{"formula": "TaPtSe4", "sg": "P2/m", "xc": "PBE+D3(BJ)", "cell volume per atom [Å3/atom]": 21.7}
{"formula": "CrP₂O₇", "sg": "P2₁", "xc": "PBE+U", "cell volume per atom [Å3/atom]": 13.0}
{"formula": "Pb₂SSe", "sg": "R3̄m", "xc": "DFT-PBE", "cell volume per atom [Å3/atom]": 28.5}
{"formula": "ZrHfO₄", "sg": "Pmc2₁", "xc": "SevenNet-0 (machine-learned potential)", "cell volume per atom [Å3/atom]": 21.5}
{"formula": "HfTiSi₂", "sg": "Pmn2₁", "case": "uniaxial strain ε = -1% along [100]", "xc": "DFT-PBEsol", "cell volume per atom [Å3/atom]": 15.5}
{"formula": "NaAg₃I₄", "sg": "P4̄3m", "xc": "r2SCAN+D3(BJ)", "cell volume per atom [Å3/atom]": 36.9}
{"formula": "TaMo₃C₄", "sg": "Pm3̄m", "xc": "DFT-r2SCAN", "cell volume per atom [Å3/atom]": 10.6}
{"formula": "α-Ge₃N₄", "xc": "PET-OMat-S (machine-learned potential)", "cell volume per atom [Å3/atom]": 12.8}
{"formula": "CaB6", "sg": "Pm-3m", "xc": "DFT-PBEsol", "cell volume per atom [Å3/atom]": 10.1, "lab value": "volume 10.17 Å³/atom (diffraction)"}
{"formula": "PbAl₂SnO₆", "sg": "P3̄m1", "xc": "DFT-PBE", "cell volume per atom [Å3/atom]": 12.5}
{"formula": "Sr₂PbSnO₆", "sg": "P4/mmm", "xc": "DFT-PBE", "cell volume per atom [Å3/atom]": 14.8}
{"formula": "CuPTe₂", "sg": "R3̄m", "xc": "PET-OMat-S (machine-learned potential)", "cell volume per atom [Å3/atom]": 22.0}